First-principles data

With GGA-PBEsol, we obtain for Pd5Mg (P-62m) an elastic constant C33 of 259.1 GPa, an elastic constant C44 of 47.39 GPa, a VRH Poisson's ratio of 0.354, a longitudinal sound speed in the polycrystalline material of 4.783 km/s, a polycrystalline transverse sound velocity of 2.271 km/s and an elastic-constant Debye temperature T_D of 309.6 K. Calculations on Al2W5 (R-3m) with r²SCAN yield an elastic constant C33 of 457.1 GPa, an elastic constant C44 of 48.07 GPa, a VRH Poisson's ratio of 0.338, a longitudinal sound speed in the polycrystalline material of 4.728 km/s, a polycrystalline transverse sound velocity of 2.339 km/s and an elastic-constant Debye temperature T_D of 313.0 K. With r²SCAN, we obtain for GePPd₅ (No. 123) (lattice parameters set to Pd₅SnP values) an elastic constant C33 of 188.4 GPa, an elastic constant C44 of 32.94 GPa, a VRH Poisson's ratio of 0.374, a longitudinal sound speed in the polycrystalline material of 4.380 km/s, a polycrystalline transverse sound velocity of 1.962 km/s and an elastic-constant Debye temperature T_D of 263.4 K. With rev-vdW-DF2, we obtain for CH4N2Se (P4/nmm) an elastic constant C33 of 51.49 GPa, an elastic constant C44 of 6.83 GPa and a VRH Poisson's ratio of 0.317. With GGA-PBEsol, we obtain for B₂Hf₃ (No. 127) (lattice parameters set to Ta₃B₂ values) an elastic constant C33 of 399.1 GPa, an elastic constant C44 of 175.6 GPa, a VRH Poisson's ratio of 0.285, a longitudinal sound speed in the polycrystalline material of 5.544 km/s, a polycrystalline transverse sound velocity of 3.041 km/s and an elastic-constant Debye temperature T_D of 436.2 K. With HSE, we obtain for BrO₆SrTl (No. 149) (lattice parameters set to SrTlO₆I values) an elastic constant C33 of 77.41 GPa, an elastic constant C44 of 24.23 GPa, a VRH Poisson's ratio of 0.293, a longitudinal sound speed in the polycrystalline material of 4.400 km/s, a polycrystalline transverse sound velocity of 2.379 km/s and an elastic-constant Debye temperature T_D of 318.5 K. With HSE, we obtain for AsCa₄ClSe₂ (No. 139) an elastic constant C33 of 73.58 GPa, an elastic constant C44 of 25.42 GPa, a VRH Poisson's ratio of 0.219, a longitudinal sound speed in the polycrystalline material of 5.008 km/s, a polycrystalline transverse sound velocity of 3.003 km/s and an elastic-constant Debye temperature T_D of 332.9 K. With vdW-DF, we obtain for H₃Li₃MoO₃ (No. 146) an elastic constant C33 of 66.83 GPa, an elastic constant C44 of 12.60 GPa, a VRH Poisson's ratio of 0.304, a longitudinal sound speed in the polycrystalline material of 5.141 km/s, a polycrystalline transverse sound velocity of 2.728 km/s and an elastic-constant Debye temperature T_D of 413.2 K. Calculations on Hg₂S₇Zn₅ (No. 119) with GGA-PBEsol yield an elastic constant C33 of 98.75 GPa, an elastic constant C44 of 36.65 GPa, a VRH Poisson's ratio of 0.335, a longitudinal sound speed in the polycrystalline material of 4.487 km/s, a polycrystalline transverse sound velocity of 2.238 km/s and an elastic-constant Debye temperature T_D of 271.8 K. With GGA-PBEsol, we obtain for Ag₄Cu₄Ir (No. 139) an elastic constant C33 of 205.6 GPa, an elastic constant C44 of 70.87 GPa, a VRH Poisson's ratio of 0.367, a longitudinal sound speed in the polycrystalline material of 4.376 km/s, a polycrystalline transverse sound velocity of 2.008 km/s and an elastic-constant Debye temperature T_D of 279.1 K. Calculations on ordered TaPtSe₂.₅Te₁.₅ (No. 156) with rVV10 yield an elastic constant C33 of 35.73 GPa, an elastic constant C44 of 15.54 GPa and a VRH Poisson's ratio of 0.268. Calculations on Ir₂Mg₃Sc₃ (No. 189) with r²SCAN yield an elastic constant C33 of 133.3 GPa, an elastic constant C44 of 37.57 GPa, a VRH Poisson's ratio of 0.345, a longitudinal sound speed in the polycrystalline material of 4.627 km/s, a polycrystalline transverse sound velocity of 2.249 km/s and an elastic-constant Debye temperature T_D of 278.3 K. With r2SCAN+D3(BJ), we obtain for ordered Al₀.₅In₀.₅SiTe₃ (No. 149) an elastic constant C33 of 28.57 GPa, an elastic constant C44 of 7.65 GPa and a VRH Poisson's ratio of 0.249. With GGA-PBEsol, we obtain for TaNb2W4Mo (R-3m) an elastic constant C33 of 408.8 GPa, an elastic constant C44 of 123.7 GPa, a VRH Poisson's ratio of 0.319, a longitudinal sound speed in the polycrystalline material of 5.188 km/s, a polycrystalline transverse sound velocity of 2.675 km/s and an elastic-constant Debye temperature T_D of 352.1 K. With GGA-PBEsol, we obtain for Al₄Co₅Nb₂Ni (No. 139) an elastic constant C33 of 311.0 GPa, an elastic constant C44 of 134.6 GPa, a VRH Poisson's ratio of 0.276, a longitudinal sound speed in the polycrystalline material of 6.824 km/s, a polycrystalline transverse sound velocity of 3.797 km/s and an elastic-constant Debye temperature T_D of 548.4 K. With GGA-PBEsol, we obtain for AsBaCaH (No. 186) (lattice parameters set to BaCaPH values) an elastic constant C33 of 40.22 GPa, an elastic constant C44 of 22.70 GPa, a VRH Poisson's ratio of 0.316, a longitudinal sound speed in the polycrystalline material of 3.937 km/s, a polycrystalline transverse sound velocity of 2.043 km/s and an elastic-constant Debye temperature T_D of 231.0 K. Calculations on Cs2CeCl6 (P-3m1) with HSE yield an elastic constant C33 of 16.84 GPa, an elastic constant C44 of 3.13 GPa, a VRH Poisson's ratio of 0.316, a longitudinal sound speed in the polycrystalline material of 2.332 km/s, a polycrystalline transverse sound velocity of 1.210 km/s and an elastic-constant Debye temperature T_D of 124.0 K. Calculations on BaIO₆Tl (No. 149) with HSE yield an elastic constant C33 of 86.28 GPa, an elastic constant C44 of 29.66 GPa, a VRH Poisson's ratio of 0.326, a longitudinal sound speed in the polycrystalline material of 4.398 km/s, a polycrystalline transverse sound velocity of 2.233 km/s and an elastic-constant Debye temperature T_D of 292.0 K. With HSE, we obtain for ordered Hf₀.₅Zr₀.₅As₀.₅P₀.₅ (No. 187) an elastic constant C33 of 255.7 GPa, an elastic constant C44 of 133.3 GPa, a VRH Poisson's ratio of 0.255, a longitudinal sound speed in the polycrystalline material of 5.555 km/s, a polycrystalline transverse sound velocity of 3.186 km/s and an elastic-constant Debye temperature T_D of 395.5 K. With r²SCAN, we obtain for Bi₂O₆Pb (No. 162) (lattice parameters set to CaBi₂O₆ values) an elastic constant C33 of 109.6 GPa, an elastic constant C44 of 48.76 GPa, a VRH Poisson's ratio of 0.351, a longitudinal sound speed in the polycrystalline material of 4.420 km/s, a polycrystalline transverse sound velocity of 2.117 km/s and an elastic-constant Debye temperature T_D of 288.5 K. With BEEF-vdW, we obtain for ZnSc2CSn (P4/mmm) an elastic constant C33 of 162.8 GPa, an elastic constant C44 of 72.85 GPa, a VRH Poisson's ratio of 0.211, a longitudinal sound speed in the polycrystalline material of 5.878 km/s, a polycrystalline transverse sound velocity of 3.555 km/s and an elastic-constant Debye temperature T_D of 450.4 K. With vdW-DF, we obtain for H₃Li₃O₃W (No. 146) an elastic constant C33 of 68.32 GPa, an elastic constant C44 of 11.10 GPa, a VRH Poisson's ratio of 0.317, a longitudinal sound speed in the polycrystalline material of 4.149 km/s, a polycrystalline transverse sound velocity of 2.146 km/s and an elastic-constant Debye temperature T_D of 324.6 K. Calculations on CoHf₅Zn₄ (No. 123) with GGA-PBEsol yield an elastic constant C33 of 157.4 GPa, an elastic constant C44 of 25.93 GPa, a VRH Poisson's ratio of 0.385, a longitudinal sound speed in the polycrystalline material of 3.875 km/s, a polycrystalline transverse sound velocity of 1.674 km/s and an elastic-constant Debye temperature T_D of 219.8 K. Calculations on B₂CZr (No. 166) with r²SCAN yield an elastic constant C33 of 357.2 GPa, an elastic constant C44 of 58.84 GPa, a VRH Poisson's ratio of 0.261, a longitudinal sound speed in the polycrystalline material of 8.463 km/s, a polycrystalline transverse sound velocity of 4.814 km/s and an elastic-constant Debye temperature T_D of 738.0 K. With GGA-PBEsol, we obtain for CoCu₂PtSn₂Zr₂ (No. 115) an elastic constant C33 of 182.5 GPa, an elastic constant C44 of 64.13 GPa, a VRH Poisson's ratio of 0.386, a longitudinal sound speed in the polycrystalline material of 4.545 km/s, a polycrystalline transverse sound velocity of 1.957 km/s and an elastic-constant Debye temperature T_D of 260.2 K. With r²SCAN, we obtain for Pd₂RuSc₄Zn (No. 166) an elastic constant C33 of 179.3 GPa, an elastic constant C44 of 48.64 GPa, a VRH Poisson's ratio of 0.319, a longitudinal sound speed in the polycrystalline material of 5.190 km/s, a polycrystalline transverse sound velocity of 2.673 km/s and an elastic-constant Debye temperature T_D of 342.6 K. Calculations on YRh3B2 (P6/mmm) with r²SCAN yield an elastic constant C33 of 325.1 GPa, an elastic constant C44 of 108.3 GPa, a VRH Poisson's ratio of 0.280, a longitudinal sound speed in the polycrystalline material of 6.542 km/s, a polycrystalline transverse sound velocity of 3.618 km/s and an elastic-constant Debye temperature T_D of 509.0 K. With r2SCAN+D3(BJ), we obtain for Ag₂Cl₆Ti (No. 148) (lattice parameters set to Ag₂ZrCl₆ values) an elastic constant C33 of 31.89 GPa, an elastic constant C44 of 5.84 GPa and a VRH Poisson's ratio of 0.319. With r²SCAN, we obtain for Cd₂O₄Si (No. 139) an elastic constant C33 of 283.2 GPa, an elastic constant C44 of 79.80 GPa, a VRH Poisson's ratio of 0.322, a longitudinal sound speed in the polycrystalline material of 6.615 km/s, a polycrystalline transverse sound velocity of 3.390 km/s and an elastic-constant Debye temperature T_D of 516.1 K. Calculations on Bi₂S₃ (No. 167) with GGA-PBEsol yield an elastic constant C33 of 64.32 GPa, an elastic constant C44 of 16.93 GPa, a VRH Poisson's ratio of 0.405, a longitudinal sound speed in the polycrystalline material of 3.321 km/s, a polycrystalline transverse sound velocity of 1.326 km/s and an elastic-constant Debye temperature T_D of 148.8 K. Experimentally, Bi2S3 (Pnma) has a longitudinal speed of sound of 2.864 km/s and a transverse speed of sound of 1.6 km/s. Calculations on Al₁₀NbW (No. 149) with r²SCAN yield an elastic constant C33 of 277.8 GPa, an elastic constant C44 of 103.0 GPa, a VRH Poisson's ratio of 0.201, a longitudinal sound speed in the polycrystalline material of 7.265 km/s, a polycrystalline transverse sound velocity of 4.447 km/s and an elastic-constant Debye temperature T_D of 585.8 K. With GGA-PBEsol, we obtain for CdPb₃Te₄ (No. 166) an elastic constant C33 of 65.42 GPa, an elastic constant C44 of 24.38 GPa, a VRH Poisson's ratio of 0.322, a longitudinal sound speed in the polycrystalline material of 2.996 km/s, a polycrystalline transverse sound velocity of 1.536 km/s and an elastic-constant Debye temperature T_D of 161.9 K.